Computed values

## LiMo4Co5Ge5 (space group I-4)
r²SCAN+rVV10 results
magnetic moment: 0.0 μB per atom

## BeMn3O4 (space group Pmn21)
r²SCAN+U results
magnetic moment: 0.0 μB per atom

## chalcopyrite MgSiAs2 (space group I-42d)
HSE06 hybrid DFT results
magnetic moment: 0.0 μB per atom

## triclinic Ge1 H3 N2 Na1 O3 Rb4 (space group P-1)
B3LYP results
magnetic moment: 0.0 μB per atom

## BiSc2F3 (space group Cmcm)
r²SCAN+rVV10 results
remark: the magnetic order is undecided
magnetic moment: 0.0 μB per atom

## tetragonal Ni4 Sc1 Si2 (space group P42/mnm)
r2SCAN meta-GGA results
magnetic moment: 0.0 μB per atom

## Ni9Sn (space group P4/m)
r2SCAN meta-GGA results
magnetic moment: 0.5 μB per atom

## orthorhombic Nb1 O3 Y1 (space group Pma2)
r2SCAN meta-GGA results
magnetic moment: 0.0 μB per atom

## orthorhombic Ga1 Li3 Se4 Sr1 (space group Pca21)
r2SCAN meta-GGA results
magnetic moment: 0.0 μB per atom

## monoclinic Co1 Ge1 Mn2 (space group Cm)
r2SCAN meta-GGA results
magnetic moment: 0.0 μB per atom
lab value: Co1 Ge1 Mn2 (F-43m): saturation moment per atom 0.7475 μB (polycrystal, 5 K, SQUID)

## orthorhombic Al1 Cr1 F1 O4 (space group Pnnm)
r²SCAN+rVV10 results
magnetic moment: 0.0 μB per atom

## monoclinic S3 Tm2 (space group P2/m)
r2SCAN meta-GGA results
remark: 4f moments left out
magnetic moment: 0.0 μB per atom

## rhombohedral Al4 Co2 Mn1 Zn1 (space group R-3m)
r2SCAN meta-GGA results
magnetic moment: 0.0 μB per atom

## Y3MgSn2 (space group P-62m)
r2SCAN meta-GGA results
magnetic moment: 0.5 μB per atom

## SrSnO (space group P4/nmm)
r2SCAN meta-GGA results
remark: the magnetic order is undecided
magnetic moment: 0.1 μB per atom

## rhombohedral Ca3 F2 Nb4 O12 (space group R-3m)
r2SCAN meta-GGA results
magnetic moment: 0.0 μB per atom